Calculated properties

[LDA] ZrHfPb2O6 [P4/mmm, tetragonal] (remark: doubtful): hole effective mass m_h* harmonically averaged over directions = 1.624 m0
[SevenNet-l3i5 (machine-learned potential)] NiSi [Pmmn] (remark: doubtful: it relaxed to a cell whose proportions differ from the given one's by over 8%): formation energy from the elements = -0.46 eV atom⁻¹; vs measured: NiSi (Pnma): formation enthalpy = -20.6 kcal/mol, or -0.447 eV/atom (298 K)
[PBEsol] 2H-CuYO2 [P63/mmc, hexagonal], P = 9 GPa: average electron effective mass = 0.76 m0
[PBE+U] Gd2Cu4Ge3Si [P4mm]: largest local spin magnetic moment μ_spin = 6.910 μ_B
[LAK] ScBN2 [P3m1, trigonal] (remark: doubtful): average electron effective mass = 0.84 m0
[SCAN] Ta2Ag2P3Cl3 [Amm2, orthorhombic] (remark: doubtful: it includes the strain energy of another functional's geometry): formation energy from the elements = -0.39 eV atom⁻¹
[MACE-MPA-0 (machine-learned potential)] EuPdRuAs2 [P4/nmm]: bulk modulus K = 106 GPa
[r2SCAN] Y2O3 [P-421c, tetragonal], (110) biaxial strain, ε = +1.6%: average volume per atom = 18.2 A^3/atom; vs measured: unstrained Y2O3 (Ia-3): volume = 14.87 Å³/atom (diffraction)
[r2SCAN] Mo5W3N8 [P3m1, trigonal]: average volume per atom = 10.1 A^3/atom
[PBE+D3(BJ)] Ge5S8Se2 [P-3m1, trigonal]: average volume per atom = 19.9 A^3/atom
[SevenNet-l3i5 (machine-learned potential)] Sr2BiTaO6 [I4/m]: formation energy from the elements = -2.52 eV atom⁻¹
[LDA] SnGeS4 [P3m1, trigonal]: average electron effective mass = 0.32 m0
[PBEsol] CsMgF3 [Pm-3m], +3% uniaxial strain along [111]: strain-induced change in total energy = 4.263 meV per atom, uniaxial stress σ (positive in tension) = 3.494 GPa
[PBE] AgHgPtGd [F-43m, cubic]: average volume per atom = 21.2 A^3/atom
[PBE+D3(BJ)] Al2SeS [P63mc, hexagonal] (remark: without LO-TO splitting): ω_max(Γ) = 479 cm⁻¹
[SevenNet-l3i5 (machine-learned potential)] NbTaAl2O8 [Cm, monoclinic]: bulk modulus K = 176 GPa
[B3LYP] LaYO3 [P3m1]: calculated band-gap energy = 5.95 eV
[LAK] Pd2TeSeS2 [Pc], +3.6% uniaxial strain along [001]: strain-induced change in total energy = 1.387 meV per atom, uniaxial stress σ (positive in tension) = 0.508 GPa
[HSEsol] Hg2Cd2S3Te [P3m1, trigonal] (remark: doubtful: the run may have ended in a false, metastable or unconverged electronic or spin state): calculated band-gap energy = 0.17 eV
[LDA] SiGe [P-6m2, hexagonal]: bulk modulus K = 85 GPa
[PBE+D3(BJ)] SnZnAs2 [P3m1, trigonal]: calculated band-gap energy = 0.00 eV; vs measured: SnZnAs2 (sphalerite): band gap = 0.7 eV (298 K, approximate, high-temperature form)
[r2SCAN] BiBa2ScO6 [Cmmm, orthorhombic], keeping the ScPb2BiO6 lattice: mean nearest-neighbor separation = 2.225 angstrom, average distance from the Ba site to its 3 nearest neighbors = 2.822 angstrom
[PBEsol] GeSi3O8 [P312, trigonal], ordered P312 structure with 50% unlike-atom pairs: average volume per atom = 16.3 A^3/atom
[optB88-vdW] GeSSe, isolated sheet, keeping the SnSSe lattice (remark: doubtful): ionisation energy = 6.60 eV